At the optB86b-vdW level, orthoferrite SmFeO<sub>3</sub> (remark: 4f moments left out) shows a m<sub>spin</sub>(Fe) of 3.51 μB. In the lab, it shows an ordered moment of 3.692 μB (single crystal, for Fe, single-crystal neutron diffraction at 300 K). According to r²SCAN+D4, Hg2 Pt1 (P4/mmm) has a unit-cell parameter a of 4.741 Å and a lattice constant c of 2.948 Å. In experiments on it, a = 4.687, c = 2.913 Å (diffraction). At the PBE+D3 level, C2 Lu1 Ni1 (Amm2) shows a formation energy per atom of -0.34 eV/atom. According to PBE+D3, orthorhombic GdAlO<sub>3</sub> has a formation energy per atom of -3.37 eV/atom. Experimentally, it has a formation enthalpy of -1785 kJ/mol (perovskite, 298 K). According to HSEsol, θ-CuAl<sub>2</sub> (I4/mcm) has a volume of 14.4 Å³ per atom. When CuAl2 (I4/mcm) is measured, the volume is 14.96 Å³/atom (diffraction). At the r2SCAN level, 1T-TiSe<sub>2</sub> shows a Young's modulus (isotropic average) of 46.4 GPa, a ν (polycrystalline) of 0.216, a second-order elastic constant C<sub>13</sub> of 6.6 GPa, a second-order elastic constant C<sub>33</sub> of 21.8 GPa and a second-order elastic constant C<sub>66</sub> of 43.6 GPa. As measured, it has a C33 of 39 GPa (trigonal, single crystal, inelastic neutron scattering) and a C66 of 39 GPa (trigonal, single crystal, inelastic neutron scattering). According to vdW-DF-cx, C3 Cr7 (Pnma) has a volume of 9.2 Å³ per atom. When it is measured, the volume is 9.63 Å³/atom (diffraction). According to r²SCAN+rVV10, CaTaO2N (Pmc21) has an energy of cohesion of 6.94 eV/atom.